Computed values

AgGaSnSe4 (Imma) by PET-OMat-S (machine-learned potential) → volume 25.3 Å³ per atom
cadmium aluminate (Imma, No. 74) by MACE-MPA-0 (machine-learned potential) → volume 10.9 Å³ per atom
Ir3RuO8 (Immm) by r2SCAN-L → density of states within about 0.4 eV of the Fermi level 0.483 states/eV per atom
MnPd4Pt (C2/m, No. 12), +3% biaxial strain in the (001) plane, other dimensions held by CHGNet 0.3.0 (machine-learned potential) → energy relative to the unstrained cell 25.09 meV/atom, mean in-plane stress, positive in tension 8.326 GPa
C8H6O4S2W (P-1, No. 2), at 3 GPa by optB86b-vdW → mean electron effective mass 3.05 electron masses
Li4SnSiS6 (P1, No. 1) by HSE06 → calculated band gap 3.63 eV
La (I4/mmm) by LDA → density of states within about 0.4 eV of the Fermi level 1.587 states/eV per atom, highest zone-centre vibration of the computed cell 103.6 cm⁻¹
coesite (SiO2) (C2/c), -1.6% biaxial strain in the (010) plane by evGW@r2SCAN → calculated band gap 9.77 eV [expt.: SiO2 (P3221): optical gap 8.5 eV (the onset of absorption, not the exciton's peak, at 80 K, by optical absorption, on a single crystal)]
XeC2O4F2 (C2/m, No. 12), -3% biaxial strain in the (100) plane by HSE06+D3(BJ) (remark: doubtful) → hole mass (harmonic mean over directions) 5.313 m_e
Rb2TlPO4 (Imm2, No. 44), on the lattice of K2TlPO4 by PBEsol → calculated smallest direct gap 4.005 eV
CePtGa2 (Cmcm, No. 63) by PET-OMat-S (machine-learned potential) → volume 19.3 Å³ per atom
Sn5Ge2C3 (R3m, No. 160) by rSCAN → density of states within about 0.2 eV of the Fermi level 0.194 states/eV per atom
Sr2ReCdO6 (Fm-3m, No. 225) by PBEsol (remark: without LO-TO splitting) → highest zone-center phonon frequency 852 cm⁻¹
ZnAl4As4Se (R3m, No. 160) by HSE06 → volume 23.0 Å³ per atom
Ca2ScAsO6 (Fm-3m) by HSE06 → calculated band gap 5.68 eV
Pt3SSe5 (P31m, No. 157), +0.5% uniaxial strain along [11-20] by CHGNet 0.3.0+D3(BJ) (machine-learned potential) (remark: doubtful: it relaxed to a cell whose proportions differ from the given one's by over 8%) → volume 18.9 Å³ per atom
NiO (Pm-3m) by rSCAN (remark: not the ground state) → volume 8.7 Å³ per atom [expt.: NiO (Fm-3m): volume 9.08 Å³/atom (diffraction)]
Ag2TeI6 (R-3, No. 148) by HSE12s (remark: doubtful) → hole mass (harmonic mean over directions) 1.276 m_e
CrTa4NbB6 (P2/m, No. 10) by LDA → density of states within about 0.4 eV of the Fermi level 0.307 states/eV per atom
C27H22N2O (P-1, No. 2), at 3 GPa by HSE06+D3(BJ) → calculated band gap 2.48 eV
C4H4AlI3N2 (P-1, No. 2), on the lattice of C4H4GaI3N2 by HSEsol+SOC → calculated band gap 3.00 eV
CoNi4 (I4/m, No. 87) by PBEsol+DMFT → largest lasting moment of a d shell in the paramagnet 1.255 μB, largest instantaneous moment of a d shell 1.742 μB, mass enhancement of the quasiparticles 2.586
orthorhombic strontium zirconate (Pnma, No. 62) by rigid-ion Morse (force field) → volume 14.0 Å³ per atom [expt.: volume 13.79 Å³/atom (diffraction)]
Ba2MgRhO6 (Fm-3m, No. 225) by rSCAN (remark: not the ground state) → calculated band gap 0.00 eV
Co2Cu7Sn3 (Imm2, No. 44) by PBEsol → formation energy 0.04 eV per atom
Cu2SnSeS2 (Cc, No. 9) by HSE06 → calculated smallest direct gap 0.567 eV, hole mass (harmonic mean over directions) 0.252 m_e
Pb2HgSnS4 (R-3m, No. 166) by r²SCAN → mean electron effective mass 0.25 electron masses
TiRhCu2 (I4/mmm, No. 139) by r²SCAN → volume 13.0 Å³ per atom
Hf5Zn3 (P4/mmm, No. 123) by r²SCAN → lattice constant a 3.228 Å, lattice constant c 14.55 Å, density 11.92 g/cm³, mean distance to the nearest neighbour 2.872 Å
Hg2PoTe (P4/mmm, No. 123) by PBEsol → volume 28.2 Å³ per atom
Ni2Cu2In5Bi (P3m1, No. 156) by r²SCAN → formation energy -0.02 eV per atom
carbon diselenide (P4_2/mnm, No. 136) by optB88-vdW → volume 30.4 Å³ per atom